DFT results

Formula  Symmetry  System  Functional  Remark  Result  lab value
LaSm2SbO7  Cmcm  -  DFT (r2SCAN)  -  volume per atom 14 Å^3/atom  -
Zn3SbTe2  Cmc21  -  r2SCAN+rVV10  -  bulk elastic modulus 51 GPa  -
BaSrBe4N4  I4/mcm  (001) surface  the study of adsorption in HSE06 (starting from r2SCAN+rVV10's structures)  -  adsorption energy E_ads of H2O calculated with the HSE06 hybrid functional -0.73 eV  -
NaBaHfTaO6  F-43m  (100) surface  DFT (r2SCAN)  -  γ_surf 1.2 J m-2  -
ZnHfSiO4F2  Pna21  -  DFT (r2SCAN)  -  E_form -3.1 eV per atom  -
LaWO4  Cmcm  no spin  DFT (r2SCAN)  -  E_form -3.0 eV per atom  -
KCuZrS3  P21/m  -  hybrid DFT (HSE06)  -  E_form -1.4 eV per atom  -
CuAlO2  P41212  -  DFT (r2SCAN)  -  volume per atom 12 Å^3/atom  CuAlO2 (R-3m): volume 10.04 Å³/atom (diffraction)
CaIr2Si2  I4/mmm  -  DFT (r2SCAN)  -  computed energy gap 0.0 eV  -
TiCu2Ga7  I4/mmm  -  DFT (r2SCAN)  -  theoretical density 7.02 g/cm3; ΔE vs. competing phases 49 meV/atom; cohesive energy (E_coh) 3.40 eV per atom; electronic DOS g(EF) 0.36 per eV per atom  -
Li3Cu(SO4)2·2H2O  P1  -  an optimally tuned hybrid with spin-orbit coupling  -  computed energy gap 6.7 eV  -
YSiTe3  P-1  -  DD-RSH-CAM with spin-orbit coupling  -  computed energy gap 1.9 eV  -
GaAl2As3  Cc  -  r2SCAN+rVV10  -  E_form -0.5 eV per atom  -
Ti6ON  P-31c  (10-11) surface  DFT (r2SCAN)  -  work function Φ 3.2 eV  -
Fe2CrV3O12  P-1  -  r2SCAN+U  -  E_form -2.2 eV per atom  -
Ni3Al2Si2  R-3m  (11-20) surface, no spin  DFT (r2SCAN)  -  γ_surf 1.5 J m-2  -
LT-ZrMo2O8  -  -  hybrid DFT (HSE06)  -  computed min. direct gap 4.78 eV; computed Eg (with SOC) 4.63 eV  -
YNb3O6  Cm  neutral V_Nb defect  DFT-PBEsol  -  net magnetic moment of the vacancy supercell relative to the pristine supercell 1 Bohr magnetons  -
Ba2Sc4Os2SnGe  P4/nmm  -  DFT (r2SCAN)  -  bulk elastic modulus 54 GPa  -
ZnAl2O4 spinel  Fd-3m  -  r2SCAN+rVV10  -  E_form -3.0 eV per atom  formation enthalpy -2067 kJ/mol, or -3.06 eV/atom (cubic)
NaLiSc2Hf4S12  Cm  neutral V_S defect, S-rich  DFT (r2SCAN)  -  E_form 4.3 eV  -
BaIrSi  P4/nmm  -  DFT (r2SCAN)  -  theoretical density 7.00 g/cm3; ΔE vs. competing phases -33 meV/atom; cohesive energy (E_coh) 5.45 eV per atom; electronic DOS g(EF) 0.45 per eV per atom  -
Ca2LaMg2Ge2O8(AsO4)  Ibca  -  r2SCAN+U, scaled to measurement  -  photoluminescence (PL) emission energy of divalent manganese from r2SCAN with a Hubbard U correction 1.53 eV  -
TiVC2  I41/amd  -  DFT (r2SCAN)  -  net spin moment 0.0 μ_B/atom  -
EuErRuH6  F-43m  (111) surface  DFT (r2SCAN)  on the ErH3 side of (111), next to Er  energy barrier for H2 dissociation from the molecularly adsorbed state (r²SCAN) 0.80 eV; H2 dissociation barrier starting from the gas-phase molecule at the r2SCAN level 0.64 eV; r2SCAN saddle-point energy for H2 dissociation 0.64 eV  -
YOsIr  Amm2  (011) surface  DFT (r2SCAN)  -  γ_surf 2.2 J m-2  -
Ba2CuTeO6  I4/mmm  -  r2SCAN+U, under hydrostatic pressure  -  B (hydrostatic compression) 114 GPa  -
Na4P2Se6  P-1  -  r2SCAN+rVV10  -  E_form -0.8 eV per atom  -
Hf4In3C2  P63/mmc  (0001) surface  the study of adsorption in HSE06 (starting from r2SCAN's structures)  -  E_ads(H) from HSE06 0.39 eV  -
Mn5Ge3B  P63/mcm  -  DFT (r2SCAN)  -  E_form -0.2 eV per atom  -
Ni6GeSi2  P-62m  (30-32) surface, no spin  DFT (r2SCAN)  -  γ_surf 1.8 J m-2  -
ZrPtSi  F-43m  -  DFT (r2SCAN)  -  net spin moment 0.0 μ_B/atom  -